TaZr4C4 (space group I4/m, tetragonal)
functional: anisotropic Eliashberg theory in PBEsol
superconducting temperature by anisotropic Eliashberg theory: 3.9 K

Ni2SmAs2 (space group P4/nmm, tetragonal)
functional: anisotropic Eliashberg theory in PBEsol
superconducting temperature by anisotropic Eliashberg theory: 0.5 K

InTi2N MAX phase
functional: anisotropic Eliashberg theory in PBEsol
superconducting temperature by anisotropic Eliashberg theory: 1.3 K
lab value: superconducting temperature 7.5 K

GaNb6C4 (space group Cmcm, orthorhombic)
functional: anisotropic Eliashberg theory in PBEsol
superconducting temperature by anisotropic Eliashberg theory: 1.6 K

Ta2Te (space group P4/nmm, tetragonal)
functional: anisotropic Eliashberg theory in PBEsol
superconducting temperature by anisotropic Eliashberg theory: 6.7 K

Mo2Si (space group I4/mcm)
functional: anisotropic Eliashberg theory in PBEsol
superconducting temperature by anisotropic Eliashberg theory: 5.2 K

Cu2Y (space group Imma, orthorhombic)
functional: anisotropic Eliashberg theory in PBEsol
superconducting temperature by anisotropic Eliashberg theory: 0.1 K

Zr9TiIn2 (space group Pmmm)
functional: anisotropic Eliashberg theory in PBEsol
superconducting temperature by anisotropic Eliashberg theory: 5.6 K

Y3HgTe2 (space group Immm)
functional: anisotropic Eliashberg theory in PBEsol
superconducting temperature by anisotropic Eliashberg theory: 0.0 K

1T-ZrTe2 (space group P-3m1, trigonal)
functional: anisotropic Eliashberg theory in PBEsol
superconducting temperature by anisotropic Eliashberg theory: 0.3 K

InTi3N2 (space group P63/mmc)
functional: anisotropic Eliashberg theory in PBEsol
superconducting temperature by anisotropic Eliashberg theory: 3.8 K

La4Pb2Cl3 (space group P-3m1, trigonal)
functional: anisotropic Eliashberg theory in PBEsol
superconducting temperature by anisotropic Eliashberg theory: 0.2 K

Sc2SbO (space group Pmmn, orthorhombic)
functional: anisotropic Eliashberg theory in PBEsol
remark: relaxed again into space group P4/nmm
superconducting temperature by anisotropic Eliashberg theory: 0.2 K

V5C2 (space group P-1, triclinic)
functional: anisotropic Eliashberg theory in PBEsol
superconducting temperature by anisotropic Eliashberg theory: 0.2 K

Th2AsTe (space group R-3m, rhombohedral)
functional: anisotropic Eliashberg theory in PBEsol
superconducting temperature by anisotropic Eliashberg theory: 0.0 K

Ti4N5 (space group I4/m, tetragonal)
functional: anisotropic Eliashberg theory in PBEsol
superconducting temperature by anisotropic Eliashberg theory: 6.6 K

CuPd2Si4 (space group R-3m, rhombohedral)
functional: anisotropic Eliashberg theory in PBEsol
superconducting temperature by anisotropic Eliashberg theory: 6.4 K

rock-salt ScSe (space group Fm-3m)
functional: anisotropic Eliashberg theory in PBEsol
superconducting temperature by anisotropic Eliashberg theory: 7.9 K

MnP-type PdSi
functional: anisotropic Eliashberg theory in PBEsol
superconducting temperature by anisotropic Eliashberg theory: 0.1 K
lab value: superconducting temperature 0.9 K (MnP type, oP8)

FeB-type TiSi
functional: anisotropic Eliashberg theory in PBEsol
superconducting temperature by anisotropic Eliashberg theory: 0.0 K

GaTi2N (space group P63/mmc, hexagonal)
functional: anisotropic Eliashberg theory in PBEsol
superconducting temperature by anisotropic Eliashberg theory: 0.0 K

Tc2Si (space group I4/mmm, tetragonal)
functional: anisotropic Eliashberg theory in PBEsol
superconducting temperature by anisotropic Eliashberg theory: 1.1 K

β-SrSi2 (space group I41/amd, tetragonal)
functional: anisotropic Eliashberg theory in PBEsol
superconducting temperature by anisotropic Eliashberg theory: 0.2 K
lab value: superconducting temperature 3.1 K

MoNb3Se8 (space group Pm, monoclinic)
functional: anisotropic Eliashberg theory in PBEsol
superconducting temperature by anisotropic Eliashberg theory: 16.2 K